Simulation summary

Mg₂CdZn₂O₅ (R3m); SevenNet-0 (machine-learned potential); stiffness matrix element C44: 28.37 GPa; ν_VRH: 0.360
PdCoOSe (R3m); MACE-MPA-0 (machine-learned potential) (remark: doubtful: it relaxed to a cell whose proportions differ from the given one's by over 8%); stiffness matrix element C44: 20.04 GPa
anatase-type zirconium dioxide (I4₁/amd); r²SCAN; stiffness matrix element C44: 19.65 GPa; ν_VRH: 0.399; longitudinal wave velocity of the polycrystalline aggregate: 7.101 km/s; speed of sound (shear waves, polycrystal): 2.911 km/s; Debye characteristic temperature from elastic data: 403.6 K [expt.: ZrO2 (phase not stated): Poisson's ratio = 0.31 (engineering ceramic), longitudinal speed of sound = 7020 m/s, or 7.02 km/s (ceramic, sample density 5.70 g/cm3), transverse speed of sound = 3660 m/s (ceramic, sample density 5.70 g/cm3)]
epsilon-indium(III) sulfide; GGA-PBEsol; stiffness matrix element C44: 20.34 GPa; ν_VRH: 0.358; longitudinal wave velocity of the polycrystalline aggregate: 4.805 km/s; speed of sound (shear waves, polycrystal): 2.262 km/s; Debye characteristic temperature from elastic data: 270.7 K
Ti₃Pt₃Ge₂Si (I4̄m2); PET-OMat-S+D3(BJ) (machine-learned potential); stiffness matrix element C44: 83.85 GPa
InSbSeTe₂ (R3m); PET-OMAD-S+D3(BJ) (machine-learned potential); stiffness matrix element C44: 22.14 GPa; ν_VRH: 0.323
In3AlO6 (R3); SevenNet-0 (machine-learned potential); stiffness matrix element C44: 59.82 GPa; highest Gamma-point phonon wavenumber of the calculated cell: 597.0 cm^-1; ν_VRH: 0.323; longitudinal wave velocity of the polycrystalline aggregate: 6.167 km/s; speed of sound (shear waves, polycrystal): 3.151 km/s; Debye characteristic temperature from elastic data: 459.0 K
MoSeTe (P6₃mc); PET-OMat-S+D3(BJ) (machine-learned potential); stiffness matrix element C44: 16.00 GPa; ν_VRH: 0.245
In₂Ga₂AlAs₅ (R3m); GGA-PBE (remark: doubtful); stiffness matrix element C44: 27.84 GPa; ν_VRH: 0.270; estimated Vickers hardness (empirical correlation): 4.564 GPa; longitudinal wave velocity of the polycrystalline aggregate: 4.417 km/s; speed of sound (shear waves, polycrystal): 2.480 km/s; Debye characteristic temperature from elastic data: 277.2 K
YGe₂TaO₈ (I4̄m2); MACE-MPA-0 (machine-learned potential); stiffness matrix element C44: 71.53 GPa; highest Gamma-point phonon wavenumber of the calculated cell: 846.5 cm^-1; ν_VRH: 0.321; longitudinal wave velocity of the polycrystalline aggregate: 6.848 km/s; speed of sound (shear waves, polycrystal): 3.517 km/s; Debye characteristic temperature from elastic data: 508.1 K
W₂MoSi₆ (I4/mmm); PET-OMat-S (machine-learned potential); stiffness matrix element C44: 168.2 GPa; ν_VRH: 0.196; longitudinal wave velocity of the polycrystalline aggregate: 7.062 km/s; speed of sound (shear waves, polycrystal): 4.342 km/s; Debye characteristic temperature from elastic data: 597.1 K
Sb2SSeTe (R3m); PET-MAD-S 1.6+D3(BJ) (machine-learned potential); stiffness matrix element C44: 21.22 GPa; ν_VRH: 0.274
calcium magnesium metasilicate (R3̄); MACE-MPA-0 (machine-learned potential); stiffness matrix element C44: 34.69 GPa; highest Gamma-point phonon wavenumber of the calculated cell: 741.4 cm^-1; ν_VRH: 0.256; longitudinal wave velocity of the polycrystalline aggregate: 8.471 km/s; speed of sound (shear waves, polycrystal): 4.853 km/s; Debye characteristic temperature from elastic data: 710.4 K [expt.: CaMgSi2O6 (C2/c): transverse speed of sound = 4.71 km/s (Brillouin scattering); CaMgSi2O6 (C2/c): Debye temperature = 662 K (298 K, from elastic constants); CaMgSi2O6 (diopside, C2/c): Poisson's ratio = 0.252 (single crystal, 298 K, Hill average from single-crystal elastic constants, Brillouin scattering), longitudinal speed of sound = 7.859 km/s (single crystal, 298 K, Hill average from single-crystal elastic constants, Brillouin scattering)]
lonsdaleite (carbon); Tersoff (force field); stiffness matrix element C44: 534.8 GPa; ν_VRH: 0.051; longitudinal wave velocity of the polycrystalline aggregate: 18.54 km/s; speed of sound (shear waves, polycrystal): 12.75 km/s; Debye characteristic temperature from elastic data: 2318 K [expt.: C (diamond, Fd-3m): Poisson's ratio = 0.068 (isotropic-solid value), longitudinal speed of sound = 18350 m/s (293 K), transverse speed of sound = 12300 m/s, Debye temperature = 2230 K (low-temperature value)]
In5P3As2 (R3m); GGA-PBEsol; stiffness matrix element C44: 25.81 GPa
GaAlP2 (R3m); GGA-PBE; stiffness matrix element C44: 43.45 GPa